| Compound | Symmetry | System | Theory | Remark | Result | experiment |
|---|---|---|---|---|---|---|
| Ca2PdNi3As4 | P-4m2 | In dopant on a Pd site (In_Pd), substitution level 1/4 | r2SCAN+SOC | - | mean density of states in a window of roughly ±0.4 eV centred on EF 0.449 states/eV per atom | - |
| Mg2GeSiAs4 | I-4 | - | HSE06 | - | hole effective mass (harmonic mean over directions) 0.247 m_e | - |
| BeHg3S4 | I-42m | (100) surface, 11.2 Å film | HSE06 | - | VBM depth below vacuum 6.95 eV | - |
| VTaCSi | P-3m1 | O dopant on a C site (O_C) (next to 6 V), substitution level 1/8 | PBEsol | - | substitution energy -1.84 eV | - |
| Cu2SiS3 | Cmc21 | - | MS2 | doubtful: it includes the strain energy of another functional's geometry | E_f -0.40 eV per atom | - |
| In6GaTe4Se3 | Cm | neutral In vacancy (V_In) (site 3 of 6), vs. pure elements, 42 atoms/cell | optB88-vdW | doubtful: it includes the strain energy of another functional's geometry | E_f 0.17 eV | - |
| Pt2Al3 | P-3m1 | Ta substituting for Pt, 1 in 18 | HISS | - | mean density of states in a window of roughly ±0.4 eV centred on EF 0.183 states/eV per atom | - |
| ordered InAs0.5Sb0.5 | Pmc21 | neutral In antisite on the Sb site (In_Sb), simulation box of 32 atoms | r2SCAN | - | avg. 1NN radial relaxation around the defect (+ outward, − inward) -0.019 Å; largest host-atom relaxation distance 0.251 Å | - |
| GeBi2Te4 | C2/m | - | r2SCAN+rVV10 | - | cell volume per atom 32.6 Å^3/atom | GeBi2Te4 (R-3m): volume 29.61 Å³/atom (diffraction) |
| ZrPt2S2Te4 | P3m1 | P dopant on a S site (P_S) (site 2 of 2), substitution level 1/8 | rev-vdW-DF2 | - | substitution energy 0.09 eV | - |
| LaYIn6 | P-6m2 | neutral Y antisite on the In site (Y_In) (site 2 of 2), simulation box of 24 atoms | r2SCAN | - | mean density of states in a window of roughly ±0.4 eV centred on EF 0.425 states/eV per atom | - |
| Au2Al | - | (110) surface slab, about 10 Å thick, with mercury in place of the outermost gold | SCAN+rVV10 | doubtful | mean density of states in a window of roughly ±0.2 eV centred on EF 0.254 states/eV per atom | - |
| NbPdGe | Pnma | - | PET-OMat-S (machine-learned potential) | - | bulk modulus B0 175 GPa | - |
| AuBi | - | (110) surface slab, about 10 Å thick, with copper in place of the outermost gold | HSE06 | - | theoretical energy gap 0.00 eV | - |
| La2SnO | - | (001) film, about 9 Å thick (on the ordered crystal's own axes), with Lu for the outermost La | optB88-vdW | - | E_vac − EF 3.66 eV | - |
| Ta5Mo2(0001) | R-3m | t_film = 13.0 Å | PBEsol | - | mean density of states in a window of roughly ±0.2 eV centred on EF 1.144 states/eV per atom | - |
| L10 VIr | P4/mmm | Fe dopant on an Ir site (Fe_Ir), substitution level 1/16 | PBEsol | - | mean density of states in a window of roughly ±0.4 eV centred on EF 1.096 states/eV per atom | - |
| Sn2TeSe6 | C2/m | - | r2SCAN+D3(BJ) | - | hole effective mass (harmonic mean over directions) 0.526 m_e | - |
| Y6AsSe5 | C2/m | Cl dopant on a Se site (Cl_Se) (site 2 of 3), substitution level 1/15 | PBEsol | - | substitution energy 1.08 eV | - |
| Hf4Zr3CN6 | Cm | O substituting for N (site 6 of 6), 1 in 18 | PBEsol | - | substitution energy -1.23 eV | - |
| TaCo5Al4(110) | P4/mmm | t_film = 7.9 Å | mBEEF | - | theoretical energy gap 0.00 eV | - |
| post-perovskite NaZnF3 | Cmcm | neutral H interstitial, 30-atom cell | ωB97X | - | theoretical max. energy gap near EF 7.086 eV; theoretical ε(lowest unoccupied) − ε(highest occupied) 0.000 eV | - |
| Cs2TeCl4I2 | I4/mmm | - | HISS+SOC | - | theoretical energy gap 2.50 eV | - |
| TlPS3 | Immm | (110) surface, 20.5 Å film | r2SCAN+SOC | doubtful: it includes the strain energy of another functional's geometry | specific surface energy 0.07 J m⁻² | - |
| Au3Sn4(100) | C2/m | t_film = 7.5 Å | PBEsol | - | specific surface energy 0.85 J m⁻² | - |
| Hg2Zn4SeTe5 | P3m1 | Au dopant on a Zn site (Au_Zn) (site 1 of 4), substitution level 1/12 | PBEsol | - | substitution energy 1.16 eV | - |
| BaMgO2(100) | P4/nmm | t_film = 7.8 Å | r2SCAN+D4 | - | VBM depth below vacuum 4.10 eV | - |
| PdAl | P213 | (110) surface, 13.7 Å film | r2SCAN | - | E_vac − EF 4.61 eV | - |
| Mg3HfAu4 | P4/mmm | Ag dopant on a Mg site (Ag_Mg) (site 1 of 2), substitution level 1/12 | MACE-MPA-0 (machine-learned potential) | - | substitution energy 1.03 eV | - |
| IrCo3Si2 | Pmc21 | neutral Co antisite on the Ir site (Co_Ir), vs. pure elements, 24 atoms/cell | PET-OMat-S (machine-learned potential) | - | E_f 0.10 eV | - |
| Hf3V2Se9Te | P3m1 | Bi dopant on a vanadium site (Bi_V) (next to 6 Se), substitution level 1/6 | MS-PBEl | - | mean density of states in a window of roughly ±0.4 eV centred on EF 0.271 states/eV per atom; spin polarisation near the Fermi level 55.14 %; net μ_spin per cell 4.639 μB; largest on-site spin moment 1.531 μB | - |
| Co5NiGa6 | Cmmm | - | PET-OMat-S (machine-learned potential) | - | lowest q = 0 optical phonon frequency ν_opt (minus sign if imaginary) 98.24 1/cm | - |